crystal; space group; case; functional; remark; highest-frequency Γ mode without LO–TO splitting [1/cm]; measured
Mo₃Pb; Pm-3n, no. 223; -; WC; without LO-TO splitting; 215; -
Ca2Rh3Mg; R-3m; -; HSE06 hybrid DFT; without LO-TO splitting; 342; -
Sn₅C₂Ge₃; R3m, no. 160; pressure: 4 GPa; DFT (PBEsol); without LO-TO splitting; 562; -
ScGaZnO₄; R3m, no. 160; (0001) in-plane biaxial strain of -0.75%; r2SCAN meta-GGA; without LO-TO splitting; 666; -
BaZn₃Si; R3m, no. 160; -; PET-MAD-S 1.6 (machine-learned potential); without LO-TO splitting; 250; -
SnPt₂Se₆; P-3m1, no. 164; pressure: 8 GPa; rVV10; without LO-TO splitting; 234; -
RhMn; Pm-3m; on the lattice of RhGa; AM05; without LO-TO splitting; 228; -
2H-WSe₂; -; [11-20] axis strained uniaxially by +1.5%; r2SCAN+D3(BJ); without LO-TO splitting; 309; unstrained WSe2 (P63/mmc): highest zone-centre phonon 310 cm⁻¹ (resonant Raman scattering)